crystal & space group & case & observed & functional & remark & electron affinity χ [eV] \\
\hline
AlGaPSb(11$\bar{2}$0) surface & P3m1 & 12.3-Å-thick slab & - & SCAN & - & 4.0 \\
monoclinic ZrO2 & P21/c & (010) surface, 7.9 Å film & ZrO2 (phase not stated): electron affinity 2.4 eV & DFT (r2SCAN) & - & 1.3 \\
2H delafossite GaCuO$_{2}$(11$\bar{2}$0) surface & - & 7.4-Å-thick slab & - & HSEsol & - & 3.6 \\
beta-InSe & - & sheet, 2-layer slab & InSe (layered, R3m): electron affinity 4.45 eV (few layers) & PBE+D3(BJ) & - & 4.6 \\
baddeleyite-type TiO2 & P21/c & (001) surface, 10.0 Å film & TiO2 (rutile, P42/mnm): electron affinity 4 eV & DFT-PBE & - & 4.9 \\
AgInTe$_{2}$(100) surface & P$\bar{4}$2$_{1}$m & 7.3-Å-thick slab & - & DFT-PBE & - & 4.3 \\
BiSb$_{3}$O$_{2}$S$_{4}$ & - & sheet & - & PBEsol+D3(BJ) & doubtful & 3.7 \\
Na$_{2}$Te & - & (110) film, thickness of about 8 Å, with substitution of the outermost Na by Ag & - & DFT-PBE & - & 4.9 \\
ZrCaO$_{3}$(11$\bar{2}$0) surface & P3m1 & 7.1-Å-thick slab & - & LAK & - & 0.9 \\
Sn$_{2}$SSe & - & sheet & - & DFT-PBE & - & 3.2 \\
sinoite (Si$_{2}$N$_{2}$O) & - & (010) face, 5.5-Å-thick slab & - & PBE0@PBE & - & 3.0 \\
ZrSSe & P3m1 & sheet, 3-layer slab & - & DFT (LDA) & doubtful & 5.5 \\
BiNaSe$_{2}$(11$\bar{2}$0) surface & R3m & 4.9-Å-thick slab & - & DFT-PBE & - & 3.9 \\
Sn$_{3}$Cd$_{2}$O$_{8}$(100) surface & C2/m & 10.6-Å-thick slab & - & DFT-PBE & - & 4.8 \\
BiSb(11$\bar{2}$0) surface & R3m & 13.3-Å-thick slab & - & PBEsol+D3 & - & 4.3 \\
In2PSb & R3m & (11-20) surface, 8.8 Å film & - & RPBE & - & 3.6 \\